How well do first-principles methods describe Eu3Cu2Zn2P4 (P-3m1)?

Volume
- calculated, r2SCAN: 19.5 Å³/atom
- expt.: 20.62 Å³/atom (diffraction)

Lattice constant a
- calculated, PBEsol: 4 Å
- expt.: 4.15 Å (diffraction)

Lattice constant c
- calculated, PBEsol: 14.74 Å
- expt.: 15.21 Å (diffraction)